MgCdS2 (space group P-4m2), Cu substituting for Mg, 1 in 8 / OFR2 / calculated maximum gap around the Fermi energy 1.509 eV / calculated E_gap (HOMO-LUMO) 0.144 eV
rhombohedral MnCN2 (space group R-3m), substitutional P impurity at the N site, 1 of 16 replaced / HSE06 / calculated maximum gap around the Fermi energy 2.658 eV / calculated E_gap (HOMO-LUMO) 2.658 eV / total spin magnetic moment of the cell 0.000 μB / maximum spin magnetic moment on a single atom 4.541 μB; vs observed: undoped MnCN2 (R-3m): band gap 3.4 eV (powder, 295 K, N K-edge X-ray emission and absorption)
monoclinic BaMoO4 (space group C2/c), substitutional As impurity at the Mo site, 1 of 4 replaced / B3LYP / calculated maximum gap around the Fermi energy 4.286 eV / calculated E_gap (HOMO-LUMO) 1.187 eV / total spin magnetic moment of the cell 1 μB / maximum spin magnetic moment on a single atom 0.216 μB; vs observed: undoped BaMoO4 (scheelite, I41/a): optical gap 4.3 eV (powder, solid-state synthesis at 900 C, crystallite size 154 nm, UV-Vis absorption)
triclinic Zr2TiGeO8 (space group P1), neutral Ge antisite on the Zr site (site 1 of 2), 36 atoms per supercell / r²SCAN / calculated maximum gap around the Fermi energy 3.221 eV / calculated E_gap (HOMO-LUMO) 3.221 eV
rhombohedral Li2AgBiCl6 (space group R3), neutral native Li interstitial, 30 atoms per supercell / RS-DDH / calculated maximum gap around the Fermi energy 2.585 eV / calculated E_gap (HOMO-LUMO) 2.585 eV / total spin magnetic moment of the cell 1 μB / maximum spin magnetic moment on a single atom 0.405 μB
alpha-Na3AlF6, neutral F vacancy (site 3 of 3), 40 atoms per supercell / PBEsol / calculated maximum gap around the Fermi energy 5.164 eV / calculated E_gap (HOMO-LUMO) 0.733 eV
monoclinic Ga4Al4AsSb7 (space group Cm), substitutional Ge impurity at the Al site (site 4 of 4), 1 of 12 replaced / HSE06 / calculated maximum gap around the Fermi energy 0.747 eV / calculated E_gap (HOMO-LUMO) 0.000 eV
cubic K2LiGaF6 (space group Fm-3m) / HSE06 / calculated maximum gap around the Fermi energy 9.027 eV / calculated E_gap (HOMO-LUMO) 9.027 eV
monoclinic La4N2O3 (space group C2/m) / HISS / calculated maximum gap around the Fermi energy 3.014 eV / calculated E_gap (HOMO-LUMO) 3.014 eV
SrGa4O7 (space group C2/c), Sc substituting for Ga (site 2 of 2), 1 in 8 / HISS / calculated maximum gap around the Fermi energy 5.444 eV / calculated E_gap (HOMO-LUMO) 5.444 eV
triclinic Pb8Sn2Se5Te5 (space group P1), substitutional Cl impurity at the Se site (site 3 of 5), 1 of 10 replaced / HSE06 / calculated maximum gap around the Fermi energy 0.704 eV / calculated E_gap (HOMO-LUMO) 0.000 eV
trigonal Ge2As2Te5 (space group P-3m1), substitutional Pd impurity at the Ge site, 12.5% Pd doping / HSE06 / calculated maximum gap around the Fermi energy 0.276 eV / calculated E_gap (HOMO-LUMO) 0.000 eV
rhombohedral Cs4CdNi3F12 (space group R-3m) / r²SCAN+rVV10 / calculated maximum gap around the Fermi energy 3.013 eV / calculated E_gap (HOMO-LUMO) 3.013 eV
orthorhombic VSe (space group Cmcm) / HSE06 / calculated maximum gap around the Fermi energy 2.466 eV / calculated E_gap (HOMO-LUMO) 2.466 eV / maximum spin magnetic moment on a single atom 2.613 μB
monoclinic Ge3Si11 (space group Cm) / evGW0@PBEsol / calculated maximum gap around the Fermi energy 0.882 eV / calculated E_gap (HOMO-LUMO) 0.882 eV
monoclinic Ga7As3Sb4 (space group Cm) / HISS / calculated maximum gap around the Fermi energy 0.247 eV / calculated E_gap (HOMO-LUMO) 0.247 eV
orthorhombic LaHfNO2 (space group I2_12_12_1) / PBEsol0 / calculated maximum gap around the Fermi energy 4.197 eV / calculated E_gap (HOMO-LUMO) 4.197 eV; vs observed: LaHfNO2 (Pnma): band gap 3.35 eV
Zn2SiO4-II / CAM-B3LYP / calculated maximum gap around the Fermi energy 7.965 eV / calculated E_gap (HOMO-LUMO) 7.965 eV; vs observed: Zn2SiO4 (willemite, R-3): band gap 5.4 eV
monoclinic Mg2Cd3S3Se2 (space group Cm) / GW (G0W0@r²SCAN) / calculated maximum gap around the Fermi energy 2.086 eV / calculated E_gap (HOMO-LUMO) 2.086 eV
Rb2CaMgBi2 (space group P-4m2), neutral Ca-on-Mg antisite, 24-atom cell / sX-LDA / calculated maximum gap around the Fermi energy 0.797 eV / calculated E_gap (HOMO-LUMO) 0.797 eV
tetragonal SnSi2Ge3 (space group P-4m2) / HSE06 / calculated maximum gap around the Fermi energy 0.541 eV / calculated E_gap (HOMO-LUMO) 0.541 eV
tetragonal Cs3CdCl5 (space group I4/mcm), substitutional In impurity at the Cd site, 1 of 4 replaced / RS-DDH (remark: doubtful) / calculated maximum gap around the Fermi energy 2.749 eV
tetragonal LaAuO (space group P4/nmm) / HSE06 / calculated maximum gap around the Fermi energy 0.562 eV / calculated E_gap (HOMO-LUMO) 0.562 eV
orthorhombic LiTaO3 (space group Cmcm), substitutional Mo impurity at the Ta site, 1 of 6 replaced / HSE06@PBE (remark: doubtful) / calculated maximum gap around the Fermi energy 2.962 eV; vs observed: undoped LiTaO3 (R3c): band gap 4.7 eV
delafossite YCuO2 (space group R-3m) / GW (G0W0@r²SCAN) / calculated maximum gap around the Fermi energy 3.646 eV / calculated E_gap (HOMO-LUMO) 3.646 eV; vs observed: YCuO2 (phase not stated): optical gap 3.5 eV
ScBiSb2Se6, neutral Se vacancy (site 6 of 6) in a sheet, 20-atom cell / HSE06 / calculated maximum gap around the Fermi energy 1.019 eV / calculated E_gap (HOMO-LUMO) 1.019 eV
orthorhombic MgCd3Se2Te2 (space group Amm2), substitutional Bi impurity at the Se site, 1 of 8 replaced / r²SCAN+D4 / calculated maximum gap around the Fermi energy 0.455 eV / calculated E_gap (HOMO-LUMO) 0.000 eV
orthorhombic Ba2CaF6 (space group Immm) / DD-r²SCANH / calculated maximum gap around the Fermi energy 11.67 eV / calculated E_gap (HOMO-LUMO) 11.67 eV
tetragonal BaTiO3, substitutional Sr impurity at the Ba site, 12.5% Sr doping / ωB97X / calculated maximum gap around the Fermi energy 8.350 eV / calculated E_gap (HOMO-LUMO) 8.350 eV; vs observed: undoped BaTiO3 (P4mm): band gap 3.4 eV (bulk)
stannite Cu2CdGeSe4 (space group I-42m), I substituting for Se, 1 in 16 / r²SCAN+D3(BJ)-ATM / calculated maximum gap around the Fermi energy 0.205 eV / calculated E_gap (HOMO-LUMO) 0.000 eV; vs observed: undoped Cu2CdGeSe4 (I-42m): band gap 1.29 eV (300 K)
tetragonal AgAlSnSe4 (space group I-4) / HSE06 / calculated maximum gap around the Fermi energy 2.154 eV / calculated E_gap (HOMO-LUMO) 2.154 eV; vs observed: AgAlSnSe4 (tetragonal): band gap 1.85 eV
monoclinic Pb6SnSe4Te3 (space group Cm) / HSE06 / calculated maximum gap around the Fermi energy 0.604 eV / calculated E_gap (HOMO-LUMO) 0.604 eV